Computed values

titanium vanadium oxide (TiVO4), two-dimensional structure, -0.8% biaxial strain in its plane by DFT (PBEsol) => average nearest-neighbor distance ⟨dNN⟩ 1.927 angstrom, z_max − z_min of the atomic positions 1.966 angstrom, shortest Ti–neighbor distance in the first coordination shell 1.942 angstrom, maximum first-shell Ti–neighbour separation r_max 1.963 angstrom
intermetallic ZrIr4Ag (F-43m, No. 216) by SevenNet-l3i5 (machine-learned potential) => E_f -0.3 eV/atom
Ge3C (P3m1, No. 156) by PBEsol+D3+SOC => density of states within about 0.2 eV of the Fermi energy 0.148 states/eV per atom
L10 CoPt (P4/mmm), at 1.5 GPa by DFT (r2SCAN) => density of states within about 0.2 eV of the Fermi energy 0.736 states/eV per atom, Fermi-surface average of vF 4.635 10⁵ m/s, electron spin polarization in an energy window around EF -59.45 %, maximum site-projected spin moment 2.146 μB [lab value: CoPt (P4/mmm): ordered moment 1.7 μB (for Co, on a powder)]
Sn3GeSi2N8 (Pm, No. 6), +1.5% biaxial strain in the (001) plane by DFT (PBE) => unit cell dimension a 8.409 angstrom, unit-cell edge length b 3.251 angstrom, unit cell dimension c 8.309 angstrom, crystal density 4.992 g/cm³, average nearest-neighbor distance ⟨dNN⟩ 1.850 angstrom, shortest Sn–neighbor distance in the first coordination shell 2.001 angstrom
lanthanum thorium tungsten boride (LaThW2B8) (Amm2, No. 38), -0.75% biaxial strain in the (001) plane by DFT (r2SCAN) => maximum first-shell B–neighbour separation r_max 1.944 angstrom, ε⊥ (normal to the (001) plane) 0.365 %
SnGeSSe3 (P3m1, No. 156), -1% uniaxial strain along [1-100] by r²SCAN+D3(BJ) => average volume per atom 24 Å³ per atom
Ge2SbGaTe5 (P3m1) by LAK (remark: doubtful: it includes the strain energy of another functional's geometry) => E_f 0.0 eV/atom
rock-salt lithium chloride by hybrid DFT (HSE06) => computed lowest direct bandgap 8.001 eV [lab value: band gap 9.4 eV (NaCl structure)]
SnGeSi2O8 (Imm2, No. 44), +1.2% biaxial strain in the (100) plane by rigid-ion Morse (force field) => average volume per atom 10 Å³ per atom
ordered Ta0.5Nb0.5Sb (Imm2, No. 44) by DFT (PBEsol) (remark: doubtful) => Hill shear modulus 54.18 GPa, polycrystalline Young's modulus (Hill) 144.3 GPa, Poisson's ratio νH in the Hill approximation 0.332, longitudinal sound velocity vl (polycrystalline) 4.549 km s⁻¹, aggregate shear-wave velocity VS 2.284 km s⁻¹, Debye temperature ΘD from the average sound velocity 277.8 K
indium gallium nitride (In2GaN3) (Cc, No. 9) by GFN1-xTB (tight binding) => average volume per atom 16 Å³ per atom
ZrSi3O8 (Immm, No. 71) by DFT (PBEsol) => conduction-band effective mass 0.89 m0
barium strontium titanium oxide (Ba2SrTi3O9) (P-3m1, No. 164) by vdW-DF2 => conduction-band effective mass 0.62 m0
titanium carbide (Ti4C3) (R3m, No. 160), -1% uniaxial strain along [0001] by MEAM (force field) (remark: doubtful: it relaxed to a cell whose proportions differ from the given one's by over 8%) => average volume per atom 12 Å³ per atom
intermetallic FeCoPdAu (Pmmm, No. 47) by DFT (PBEsol) => unit cell dimension a 3.730 angstrom, unit-cell edge length b 3.799 angstrom, unit cell dimension c 3.812 angstrom, crystal density 12.85 g/cm³, average nearest-neighbor distance ⟨dNN⟩ 2.662 angstrom, shortest Co–neighbor distance in the first coordination shell 2.662 angstrom
SbSBr, sheet by rev-vdW-DF2 => valence band maximum below the vacuum level 6.5 eV
tantalum tungsten carbide (Ta3W2C5) (Immm, No. 71), -0.5% biaxial strain in the (001) plane by DFT (PBE) => maximum first-shell W–neighbour separation r_max 2.236 angstrom, ε⊥ (normal to the (001) plane) 0.354 %
ZrS2, sheet, +1.5% biaxial strain in its plane by HSEsol => valence band maximum below the vacuum level 7.2 eV
titanium diselenide, two-dimensional structure, -1% biaxial strain in its plane by DFT (PBEsol) => computed bandgap energy 0.0 eV
selenium disulfide (C2, No. 5), C2 order with 33% unlike pairs by PBE+D3(BJ) => crystal density 3.335 g/cm³, average nearest-neighbor distance ⟨dNN⟩ 2.138 angstrom, unit cell dimension a 7.142 angstrom, unit-cell edge length b 4.296 angstrom, unit cell dimension c 9.291 angstrom, angle β between the conventional lattice vectors a and c 90.78 degrees
V3ReS4Se4 (P-6m2, No. 187) by DFT-LDA (remark: doubtful: it includes the strain energy of another functional's geometry) => E_f -0.7 eV/atom
WNb3S7Se (P3m1), +1% biaxial strain in the (0001) plane by PBE+D3(BJ) (remark: doubtful) => density of states within about 0.4 eV of the Fermi energy 0.533 states/eV per atom
H2ZrTeO6 (R-3, No. 148), at 4 GPa by DFT (PBE) => computed lowest direct bandgap 3.011 eV
potassium lanthanum ruthenium oxide (KLaRuO4) (I4mm, No. 107) by DFT (r2SCAN) => E_f -2.2 eV/atom
MnFe2CoNi8 (P4/mmm), -1.5% uniaxial strain along [001] by DFT (PBE) => average volume per atom 11 Å³ per atom
Mg2YCSb (P4/mmm) by DFT (r2SCAN) => crystal density 4.604 g/cm³, average nearest-neighbor distance ⟨dNN⟩ 2.457 angstrom, unit cell dimension a 4.442 angstrom, unit cell dimension c 4.958 angstrom, mean distance d_avg of the 8 nearest atoms from the Sb site 3.235 angstrom
intermetallic MnFe3Ni12 (P4/mmm, No. 123), -1.6% biaxial strain in the (001) plane by DFT (PBEsol) => average volume per atom 11 Å³ per atom
InAlAsP (R3m) by GW (G0W0 from PBE) => computed bandgap energy 1.5 eV
intermetallic TaMo4 (R-3m, No. 166) by DFT (PBEsol) => crystal density 11.58 g/cm³, average nearest-neighbor distance ⟨dNN⟩ 2.670 angstrom, unit cell dimension a 3.004 angstrom, unit cell dimension c 31.09 angstrom, mean distance d_avg of the 12 nearest atoms from the Ta site 2.884 angstrom
silver manganese fluoride (AgMnF4) (P-43m, No. 215) by DFT (PBEsol) => average volume per atom 17 Å³ per atom
Al3AsSb2 (I-4m2, No. 119) by PBEsol+D3(BJ) => lowest ω_opt(Γ) (< 0 if imaginary) 57.39 cm-1